DFT results

Within PET-OMat-S (machine-learned potential), Ba3SeTe2 (P-6m2) is found to have an elastic stiffness coefficient c44 of 16.70 GPa.
ScGa2AlN4 (P-42m) was studied in SevenNet-l3i5 (machine-learned potential), where its elastic stiffness coefficient c44 equals 99.93 GPa.
Within MACE-MPA-0 (machine-learned potential), Na2SbNbO6 (P4/mmm) is found to have an elastic stiffness coefficient c44 of 78.34 GPa, a ν_H of 0.245, an aggregate compressional wave velocity V_P of 7.998 km/s, a transverse elastic wave velocity in the polycrystal of 4.647 km/s and an elastic-constant Debye temperature T_D of 658.9 K.
Ge5Sn7 (P3m1) was studied in MACE-MPA-0 (machine-learned potential), where its elastic stiffness coefficient c44 equals 11.85 GPa, its ν_H equals 0.348, its Vickers hardness (empirical model) equals 2.255 GPa, its aggregate compressional wave velocity V_P equals 3.424 km/s, its transverse elastic wave velocity in the polycrystal equals 1.651 km/s and its elastic-constant Debye temperature T_D equals 177.5 K.
CdZnPbGeO6 (R3) was studied in MACE-MPA-0 (machine-learned potential), where its elastic stiffness coefficient c44 equals 23.02 GPa, its ν_H equals 0.367, its aggregate compressional wave velocity V_P equals 4.989 km/s, its transverse elastic wave velocity in the polycrystal equals 2.284 km/s and its elastic-constant Debye temperature T_D equals 331.8 K.
Within PET-OMAD-S (machine-learned potential), Cd4S3Te (R-3m) is found to have an elastic stiffness coefficient c44 of 35.72 GPa, a ν_H of 0.319, an aggregate compressional wave velocity V_P of 4.110 km/s, a transverse elastic wave velocity in the polycrystal of 2.121 km/s and an elastic-constant Debye temperature T_D of 254.7 K.
TiHfCN (P4/mmm) was studied in PET-OMAD-S (machine-learned potential), where its elastic stiffness coefficient c44 equals 141.9 GPa.
Within PET-OMat-S (machine-learned potential), Cs2LiGaCl6 (P4/mmm) is found to have an elastic stiffness coefficient c44 of 9.67 GPa.
Within EAM (force field), L10 NiFe (P4/mmm) is found to have an elastic stiffness coefficient c44 of 102.0 GPa, a ν_H of 0.331, an aggregate compressional wave velocity V_P of 4.995 km/s, a transverse elastic wave velocity in the polycrystal of 2.512 km/s and an elastic-constant Debye temperature T_D of 373.4 K. As measured, NiFe (alloy, Fm-3m) has a Debye temperature of 419 K (from elastic constants, from low-temperature single-crystal elastic constants).
Within PET-OMAD-S+D3(BJ) (machine-learned potential), InGaS2 (P-6m2) (using the InGaSe2 cell parameters) is found to have an elastic stiffness coefficient c44 of 7.49 GPa and a ν_H of 0.142.
Fe2CoAl (P4/mmm) was studied in MACE-MPA-0 (machine-learned potential) (remark: doubtful: it relaxed to a cell whose proportions differ from the given one's by over 8%), where its elastic stiffness coefficient c44 equals 135.1 GPa, its ν_H equals 0.303, its aggregate compressional wave velocity V_P equals 5.897 km/s, its transverse elastic wave velocity in the polycrystal equals 3.133 km/s and its elastic-constant Debye temperature T_D equals 456.4 K.
AgTa2Sb3 (P-4m2) was studied in PET-OMat-S (machine-learned potential), where its elastic stiffness coefficient c44 equals 65.48 GPa.